With DFT (r2SCAN), we obtain for F6InThTl in P-6 (+3% biaxial strain in the (0001) plane) a volume of 18.2 Å³/atom.
With DFT (PBEsol), we obtain for VCr3Se3S3 in P1 (remark: not the ground state) a magnetic moment of 0.98 μB/atom.
Calculations on NiPtSrZn2 in Cmcm with DFT (PBEsol) yield a lowest optical phonon at the zone centre (negative if imaginary) of 48.90 cm⁻¹.
With SOGGA11, we obtain for AgAlF6 in R-3 (remark: doubtful: a missing or small moment may come from starting with too little spin, or none) a density of states within about 0.2 eV of the Fermi level of 1.365 states/eV per atom.
Calculations on As2Mg2O8Sr in R-3 with r2SCAN+D3(BJ) yield a static dielectric constant of 13.4.
Calculations on AuPd2Sn in I-4m2 with hybrid DFT (HSE06) yield a density of states within about 0.2 eV of the Fermi level of 0.325 states/eV per atom and a mean Fermi velocity of 9.260 10⁵ m/s.
Calculations on BaCuSbSe3 in P2_1/m with DFT (PBEsol) yield a volume of 26.4 Å³/atom.
Calculations on Pt2SnSrTi in I-4m2 with vdW-DF3-opt1 yield a density of states within about 0.2 eV of the Fermi level of 0.725 states/eV per atom.
Calculations on MnP-type nickel monosilicide (+2% biaxial strain in the (100) plane) with DFT (r2SCAN) (remark: without LO-TO splitting) yield a highest zone-center phonon of 397 cm-1. In the lab, NiSi (Pnma) shows a highest zone-centre phonon of 398 cm⁻¹ (film, Raman scattering at room temperature).
With DFT (r2SCAN), we obtain for ordered Cs0.5RbK0.5S in P-4m2 a formation energy of -1.23 eV/atom.
With DFT (LDA), we obtain for γ-titanium aluminide in P4/mmm a density of states within about 0.2 eV of the Fermi level of 0.896 states/eV per atom and a mean Fermi velocity of 3.717 10⁵ m/s.
Calculations on HfI6Ru in P-31m with DFT (LDA) yield a shear modulus (Hill average) of 10.84 GPa, a Young's modulus (Hill average) of 26.72 GPa, an elastic constant C11 of 27.36 GPa, an elastic constant C12 of 6.59 GPa and an elastic constant C13 of 9.73 GPa.